c(4×4)β reconstruction of clean GaAs(001), neutral P atom on As's site, cell cross-section 1.28 nm² parallel to the surface; ωB97M-V//r2SCAN+rVV10 (remark: r2SCAN+rVV10 missed its lab check); segregation energy from the eighth atomic layer to the top atomic layer (negative if favourable) 0.37 eV; segregation energy from the eighth atomic layer to the second atomic layer (a fourfold site next to two anions) (negative if favourable) 0.08 eV; segregation energy from the eighth atomic layer to the second atomic layer (a threefold site next to one anion) (negative if favourable) 0.24 eV; segregation energy from the eighth atomic layer to the fourth atomic layer (negative if favourable) -0.10 eV; segregation energy from the eighth atomic layer to the sixth atomic layer (negative if favourable) 0.01 eV
Si–O bond cleavage in SiH2(OSiH3)–OSiH3 (hydrogen silsesquioxane cluster model) by F⁻ in aqueous solution, microsolvated by 3 extra waters, 1 mol/L etchant, associative route; ωB97M-V/SMD//B3LYP-D4 (remark: this method missed its lab check; no saddle was found, so a constrained structure stands in for it); electronic energy of the Si–F bond-forming first transition state with respect to the separated reactants 54.9 kJ/mol; electronic energy of the silicon–oxygen bond cleavage transition state (TS2) referenced to the infinitely separated reactants 0.6 kJ/mol
COS adsorbed on bare Ge(100), with buckled dimers (p(2×2)), coverage 0.78 per nm², intact; ωB97M-V//r2SCAN+rVV10 (remark: the same calculation in r2SCAN+rVV10 missed its lab check); adsorbate binding energy E_b (more negative = stronger binding) -1.09 eV
amorphous Al2O3 with 7.2 OH per nm², reaction O-H* + HfCl4 → O-HfCl3* + HCl at a full inhibitor layer of bis(dimethylamino)dimethylsilane (bound by SiMe2(NMe2)2 + H* → SiC4H12N* + C2H7N; 1.8 per nm²), 1.11 nm² cell; ωB97M-V//r2SCAN+rVV10 (remark: not checked against measurements; one patch of a glass that a learned potential made; the separated products may be too high; the slab has a lower form); reaction energy from the separated reactants to the separated products -0.50 eV
beta-zirconium monosilicide; RPBE; cell length a 3.797 Å; cell parameter along the b axis 10.0116 Å; unit-cell parameter c 3.7897 Å; vs lab value: a = 3.752, b = 9.9, c = 3.749 Å (powder, Debye-Scherrer X-ray diffraction, on the paper's own axes)
C/MoSi2(110) (atomic adlayer, tetragonal substrate, Mo/Si termination), 1.25 nm² of surface per periodic cell; rev-vdW-DF2 (remark: not checked against measurements; the surface itself rearranges; lies above a mixture of thinner and denser layers in rev-vdW-DF2); integral formation energy per adsorbate at 5.6 nm⁻², CH4(g)/H2(g) references 2.21 eV
Pd5InAs in P4/mmm, r2SCAN-relaxed structure; r2SCAN + Boltzmann transport with a constant mean free path (remark: not checked against measurements); transverse orbital magnetoresistance Δρ/ρ at Bλ = 100 T nm (averaged over three axes) 1.4 %; transverse orbital magnetoresistance Δρ/ρ at Bλ = 1000 T nm (averaged over three axes) 42 %; longitudinal orbital MR (three-axis average, field × mean free path = 100 T nm) 0.28 %; longitudinal orbital MR (three-axis average, field × mean free path = 1000 T nm) 10 %
a-SiO2 (4.1 OH/nm²), reaction [C4H10O2Si]H* + HfCp(NMe2)3 → [C4H10O2Si]Hf(C5H5)(NMe2)2* + HNMe2 (HfCp(NMe2)3 = (cyclopentadienyl)tris(dimethylamido)hafnium) at a full inhibitor layer of butyltrihydroxysilane (bound by Si(nBu)(OH)3 + H* → SiC4H11O2* + H2O; 2.8 per nm²), cell footprint 1.45 nm²; rev-vdW-DF2//r2SCAN+rVV10 (remark: not checked against measurements; one patch of a glass that a learned potential made; the slab has a lower form); ΔE, separated reactants → adsorbed products -1.53 eV; reaction energy from the separated reactants to the separated products -0.97 eV
a shorted capacitor of polar (Pca21) Hf0.5Zr0.5O2 (001) between Ti-ended TiN(111) electrodes, 8 cation planes thick, ordered alloy, rock-salt TiN strained to fit the film, abrupt single-domain model, polarization counted from cubic fluorite, with 1/6 O removed for each outermost cation at its top interface, polarized toward the top interface; TASK on r2SCAN+rVV10 geometries (remark: not checked against measurements; a band edge is near the Fermi level in r2SCAN+rVV10, so carriers may spill into the film); electric field across the film thickness (negative when opposing the polarisation) -4.3 MV/cm
transfer of the cyclic CCHCHCHCH ligand from adsorbed Ru(cyclo[CCHCHCHCH])(C2H5)(CO)2 to the Ru(10-15) surface, giving Ru(C2H5)(CO)2* and cyclo[CCHCHCHCH]*; RPBE//rev-vdW-DF2 (remark: the top lies below the separated reactants or products); activation barrier relative to the adsorbed reactant -0.02 eV
amorphous In2O3, O atom (of a hydroxyl; neighbours In at 2.20 Å (which has 5 O), In at 2.21 Å (5 O), In at 2.62 Å (6 O); H at 0.995 Å; 1.0 Å from the defect) at interstitial H (charge +1; as a hydroxyl; nearest metals In at 2.6 Å, In at 2.7 Å, In at 2.8 Å, In at 2.9 Å and In at 3.1 Å); r2SCAN ΔSCF (remark: a learned potential made the glass; without the cell's charged background, about 0.2 eV higher per unit of positive charge); O 1s BE shift vs. mean O BE of the defect-free film 1.49 eV
HNMe2 adsorbed on fluorinated bixbyite Y2O3(111), with 3.1 bridging F per nm², molecular adsorption, coverage 0.52 nm⁻²; HSE06-D3//r2SCAN+rVV10 (remark: not checked against measurements); adsorbate binding energy E_b (more negative = stronger binding) -1.35 eV
CaPd2Si2 in I4/mmm, r2SCAN-relaxed structure; PBEsol + Boltzmann transport with a constant mean free path (remark: not checked against measurements); transverse orbital magnetoresistance Δρ/ρ at Bλ = 100 T nm (averaged over three axes) 1.3 %; transverse orbital magnetoresistance Δρ/ρ at Bλ = 1000 T nm (averaged over three axes) 34 %; longitudinal orbital MR (three-axis average, field × mean free path = 100 T nm) 0.73 %; longitudinal orbital MR (three-axis average, field × mean free path = 1000 T nm) 19 %
a-InGaZnO4 obtained at a quenching rate of 3 K ps⁻¹, Ga atom (bonded to 4 O; 2.50 Å from the defect) at interstitial H (charge -1; as a hydroxyl; nearest metals Ga at 2.4 Å, Ga at 2.5 Å, Zn at 2.5 Å, Ga at 2.6 Å and In at 2.7 Å); r2SCAN (remark: such values missed their lab check; a learned potential made the glass; metals trap two of the electrons, and in HSE06 such forms are almost never as stable as charge +1; includes a lasting rearrangement of the glass); gallium-71 quadrupolar coupling C_Q -8.2 MHz; asymmetry parameter of the nuclear quadrupole interaction 0.84
formation of [Co(C6H5N3)(H2O)5]²⁺ from [Co(H2O)6]²⁺ and C6H5N3 in aqueous solution with release of H2O, ligand, in any protonation state: benzotriazole; ωB97M-V/SMD//B3LYP-D4 with 12 explicit outer waters (remark: this method missed its lab check; the method's mean absolute error on like measurements is 1.8 log units); log₁₀ K_bind (25 °C) 1.1; standard Gibbs free energy of reaction at 25 °C -6.1 kJ/mol
Si0.5Ge0.5(100)-(2×1), with one H on each dimer atom, etch step (*Ge)(*Si)SiF2 + HF(g) → (*Ge)SiF3 + *SiH (HF breaking the Si-Si back bond; once the site has reacted with 1 HF), at the Si that starts bonded to F at 1.60, F at 1.61, Si at 2.35 and Ge at 2.39 Å, whose 2.35 Å bond breaks, 1.22 nm² cell; HSE06-D3(BJ)//r2SCAN+rVV10 (remark: r2SCAN+rVV10 missed its lab check on barriers; one random arrangement of the alloy); activation barrier relative to the adsorbed reactants 1.68 eV; TS energy relative to isolated reactants 1.42 eV; reverse barrier 2.52 eV
antipolar orthorhombic (Pbca) HfO2 with Si on 18.8% of the cation sites, stress-free, one quasi-random Hf26Si6O64 cell; HSE06 on r2SCAN+rVV10 geometries (remark: not checked against measurements); calculated E_gap (counting any defect levels) 5.55 eV
Pca2₁ ZrO2 with 6.25% Ti on the cation sites, (001) film, ε_xx = ε_yy = +3%, single SQS cell (Zr30Ti2O64); r2SCAN+rVV10; CN_eff(Ti) 5.2; mean bond length of titanium atoms 1.966 Å; CN_eff(Zr) 6.2; mean bond length of zirconium atoms 2.145 Å; CN_eff(O) 3.1; mean bond length of oxygen atoms 2.132 Å
amorphous In-Zn mixed oxide with a molar In-to-Zn ratio of 1:3, In atom (neighbours O at 2.04, 2.11, 2.13, 2.14 and 2.44 Å; nearest metal Zn at 3.06 Å; 2.52 Å from the defect) at an O vacancy (charge +1; the missing O was bonded to 2 In and 2 Zn; nearest metals In at 2.0 Å, Zn at 2.4 Å, In at 2.5 Å, Zn at 2.7 Å and Zn at 2.8 Å); LAK on r2SCAN geometries (remark: not checked against measurements; a learned potential made the glass; it may ionize in a larger cell; the isotropic part lacks core polarization; this form is never the stable one in HSE06); ¹¹⁵In isotropic hyperfine coupling constant 138 MHz; principal hyperfine parameter A_ii of ¹¹⁵In (smallest in magnitude) 131 MHz; principal value of A(¹¹⁵In) with the second-largest magnitude 132 MHz; ¹¹⁵In A-tensor principal value (largest by absolute value) 150 MHz
gas-phase ion-pair formation e⁻ + Al(CH2SiMe3)Cl2 → Al(CH2SiMe3)Cl⁺ (rearranged) + Cl⁻ + e⁻; PBE0-D3(BJ)//ωB97X-D3(BJ) (remark: not checked against measurements); thermodynamic threshold energy at 0 K 7.73 eV
an adlayer of Cp on Pt(111), 1.69 nm² cell; optB88-vdW//rev-vdW-DF2 (remark: not checked against measurements; a forced packing, past saturation); integral formation energy per adsorbate at 4.7 nm⁻², CH4(g)/H2(g) references 5.65 eV
rhodium in Fm-3m, sheared along [11-2] on the (111) plane with hydrostatic pressure held at 8 GPa, remaining stresses relaxed, stress and strain referenced to the hydrostatically compressed crystal; r2SCAN; relative change in shear-plane spacing at 17.5% shear strain 2.2 %
amorphous In-Ga-Zn oxide (In:Ga:Zn = 5:1:6), Zn atom (neighbours O at 1.92, 2.00, 2.08 and 2.20 Å; H at 1.87 Å; nearest metal Zn at 2.60 Å; 1.87 Å from the defect) at an O vacancy holding one H (charge 0; as H on metal; the missing O was bonded to 2 In and 2 Zn; nearest metals Zn at 1.9 Å, Zn at 2.1 Å, In at 2.1 Å, In at 2.3 Å and In at 3.7 Å); LAK on r2SCAN geometries (remark: not checked against measurements; a learned potential made the glass; the isotropic part lacks core polarization; this form is never the stable one in HSE06); Fermi contact term a_iso for ⁶⁷Zn 22.3 MHz; ⁶⁷Zn hyperfine principal value (smallest in magnitude) 16.4 MHz; intermediate-magnitude principal value of the ⁶⁷Zn hyperfine tensor 21.4 MHz; principal value of A(⁶⁷Zn) with the largest magnitude 29.1 MHz
gas-phase dissociation ZnMe(OPh) → Zn(OPh) + CH3; ωB97M-V//ωB97X-D3(BJ) (remark: not checked against measurements); bond strength (BDE, 0 K) 3.28 eV